Simulation summary

Calculations on tetragonal Rh2CrMo (I4/mmm, No. 139) with r2SCAN yield a total magnetic moment per atom of 0.00 μB per atom.
Calculations on tetragonal Fe4ZrGe6 (I-42m, No. 121) with r2SCAN yield a total magnetic moment per atom of 0.00 μB per atom.
With r2SCAN+U+rVV10, we obtain for triclinic VInTl2Br6 (P-1, No. 2) a total magnetic moment per atom of 0.00 μB per atom.
With r2SCAN, we obtain for rhombohedral PuK2Si2O6 (R-3m, No. 166) a total magnetic moment per atom of 0.00 μB per atom.
Calculations on orthorhombic TcMg3N4 (Pmn2_1, No. 31) with r2SCAN yield a total magnetic moment per atom of 0.12 μB per atom.
With r2SCAN, we obtain for Tl3Rh2NpSe6 (C2/m) a total magnetic moment per atom of 0.00 μB per atom.
Calculations on tetragonal Pd2Sr3BaO4F4 (P4mm, No. 99) with r2SCAN yield a total magnetic moment per atom of 0.01 μB per atom.
With r2SCAN+U, we obtain for Zn4MnO5 (P3m1) a total magnetic moment per atom of 0.00 μB per atom.
With r2SCAN, we obtain for CrMnRu (Imma) a total magnetic moment per atom of 0.19 μB per atom.
Calculations on Sr16Cu8O23 (P-1) with r2SCAN yield a total magnetic moment per atom of 0.00 μB per atom.
Calculations on orthorhombic IrRh2Co (Pmmm, No. 47) with r2SCAN yield a total magnetic moment per atom of 0.00 μB per atom.
Calculations on Mg6MnO8 (Fm-3m) with r2SCAN+U yield a total magnetic moment per atom of 0.00 μB per atom.
With r2SCAN, we obtain for tetragonal Al2CuIr2NiZr2 (P-4m2, No. 115) a total magnetic moment per atom of 0.00 μB per atom.
Calculations on monoclinic FeCaGe2O6 (P2_1/c, No. 14) with r2SCAN+U yield a total magnetic moment per atom of 0.00 μB per atom.
Calculations on trigonal PaRbCsBr6 (P-31c, No. 163) with r2SCAN+rVV10 yield a total magnetic moment per atom of 0.11 μB per atom.
Calculations on trigonal PuNiKBr6 (P-31c, No. 163) with r2SCAN+U yield a total magnetic moment per atom of 0.00 μB per atom.
With r2SCAN+rVV10, we obtain for triclinic C18H28CuF2N4O6 (P-1, No. 2) a total magnetic moment per atom of 0.02 μB per atom.
As measured, Rh3GdB2 (P6/mmm) has a saturation moment per atom of 1.283 μB. Calculations on hexagonal Rh3GdB2 (P6/mmm, No. 191) with r2SCAN yield a total magnetic moment per atom of 1.21 μB per atom.
Calculations on monoclinic VO4Se (P2_1/c, No. 14) with r2SCAN+U yield a total magnetic moment per atom of 0.17 μB per atom.
With r2SCAN+U, we obtain for AgMnV2O7 (C2) a total magnetic moment per atom of 0.36 μB per atom.
With r2SCAN+rVV10, we obtain for monoclinic Ti2PaNa3Te6 (C2/m, No. 12) a total magnetic moment per atom of 0.33 μB per atom.
With r2SCAN, we obtain for orthorhombic Al3La3Si (Imm2, No. 44) a total magnetic moment per atom of 0.16 μB per atom.
With r2SCAN, we obtain for monoclinic NpMg2Li3O6 (C2/m, No. 12) a total magnetic moment per atom of 0.17 μB per atom.
In experiments on Fe0.5Ni0.5 (alloy, Fm-3m), the saturation moment per atom is 1.56 μB (single crystal, 300 K, disordered, volume magnetization). Calculations on L10 NiFe with r2SCAN yield a total magnetic moment per atom of 1.76 μB per atom.
Calculations on monoclinic TcInI6 (C2/m, No. 12) with r2SCAN+rVV10 yield a total magnetic moment per atom of 0.00 μB per atom.
With r2SCAN+U, we obtain for monoclinic Fe5Li4Sb3O16 (Cm, No. 8) a total magnetic moment per atom of 0.18 μB per atom.
Calculations on TiCu5In2 (P4/mmm) with r2SCAN yield a total magnetic moment per atom of 0.00 μB per atom.
With r2SCAN+U, we obtain for triclinic Cr2Mn6Ca7SrO23 (P1, No. 1) a total magnetic moment per atom of 0.15 μB per atom.
With r2SCAN, we obtain for tetragonal PtCrTi2N (P4/mmm, No. 123) a total magnetic moment per atom of 0.00 μB per atom.
Calculations on Ti12In3Ge (Pmmm) with r2SCAN yield a total magnetic moment per atom of 0.06 μB per atom.
With r2SCAN+U, we obtain for monoclinic Fe2BiCeO6 (Pc, No. 7) a total magnetic moment per atom of 0.10 μB per atom.
Calculations on tetragonal Cu2SrKF8 (I-4, No. 82) with r2SCAN yield a total magnetic moment per atom of 0.08 μB per atom.